Calculated properties

| crystal | symmetry | case | functional | remark | WF [eV] | observed |
|---|---|---|---|---|---|---|
| (010)-oriented As2 Nb1 Ta1 surface | Imm2, no. 44 | 6.9 Å film | DFT (LDA) | - | 4.98 | - |
| Ce1 La1 Te6 | Amm2, no. 38 | nanosheet, 1 layer | DFT (LDA) | doubtful | 5.08 | - |
| (100)-oriented Co1 La1 Si1 surface | P4/nmm, no. 129 | 8.1 Å film | vdW-DF-C09 | - | 2.76 | Co1 La1 Si1 (P4/nmm): work function = 2.7 eV |
| (110)-oriented Co1 Cr1 Fe1 Si1 surface | F$\bar{4}$3m, no. 216 | 8.0 Å film | revPBE | doubtful | 4.48 | - |
| (10$\bar{1}$0)-oriented N3 Nb1 Ta2 surface | P$\bar{6}$2m, no. 189 | 13.3 Å film | DFT-PBE | - | 4.46 | - |
| (100)-oriented Ge2 Si2 Ti1 Zr1 surface | C2, no. 5 | 4.4 Å film | DFT-PBEsol | - | 4.16 | - |
| Mo1 Te4 W1 | Pmn2$_{1}$, no. 31 | nanosheet, 2 layers | DFT-PBE | - | 4.31 | - |
| (100)-oriented molybdenum diphosphide surface | C2/m, no. 12 | 3.7 Å film | DFT (LDA) | - | 4.86 | - |
| germanium monotelluride | - | film with its surfaces parallel to the (100) planes, about 12 Å thick, with Cd for the outermost Ge | DFT (LDA) | - | 4.85 | - |
| (010)-oriented In2 Mg3 Zn1 surface | P$\bar{6}$2m, no. 189 | 5.0 Å film | DFT-r2SCAN | - | 4.07 | - |
| NiCu4 | R-3m | (10-11) surface, 6.5 Å film | DFT-PBE | - | 4.63 | - |
| (110)-oriented rock-salt thorium monosulfide surface | - | 10.0 Å film | DFT-r2SCAN | - | 3.00 | ThS (Fm-3m): work function = 3.4 eV (Richardson value, A = 100 A/cm2K2, thermionic emission) |
| (001)-oriented epsilon-cobalt monosilicide surface | - | 6.6 Å film | DFT-PBEsol | - | 4.63 | CoSi (P213): work function = 4.87 eV (polycrystal) |
| β-MnO2 | P42/mnm | (100) surface, 6.7 Å film | DFT-PBE | not the ground state | 6.83 | MnO2 (β, P42/mnm): work function = 5.38 eV (pyrolytic, high vacuum after heat treatment) |
| (001)-oriented nickel monosilicide surface | Pmmn, no. 59 | 18.7 Å film | DFT-PBE | - | 4.54 | NiSi (Pnma): work function = 4.82 eV |
| (001)-oriented diiron arsenide surface | P4/nmm, no. 129 | 5.8 Å film | DFT-r2SCAN | doubtful | 4.30 | - |
| PdNiGeSi | P21/m | (001) surface, 6.0 Å film | DFT-PBEsol | - | 4.55 | - |
| TiSnS2Se2 | - | sheet | MS2 | doubtful | 5.94 | - |
| (110)-oriented Mo1 Ru1 Si1 surface | F$\bar{4}$3m, no. 216 | 10.2 Å film | DFT-PBEsol | - | 4.46 | - |
| (11$\bar{2}$0)-oriented As1 B2 Sb1 surface | R3m, no. 160 | 5.3 Å film | DFT-PBEsol | - | 5.35 | - |
| (110)-oriented Ge2 Si2 Ti1 W1 surface | F222, no. 22 | 4.1 Å film | DFT-PBEsol | - | 4.29 | - |
| (001)-oriented C49 titanium disilicide surface | Cmcm, no. 63 | 5.3 Å film | DFT (LDA) | - | 4.69 | TiSi2 (Fddd): work function = 3.95 eV |
| (111)-oriented fcc cobalt surface | - | 6.0 Å film | DFT-PBEsol | - | 5.16 | Co (fcc, Fm-3m): work function = 5 eV |
| (0001)-oriented Ag3 Au1 surface | P6$_{3}$/mmc, no. 194 | 4.8 Å film | DFT-PBE | - | 4.60 | - |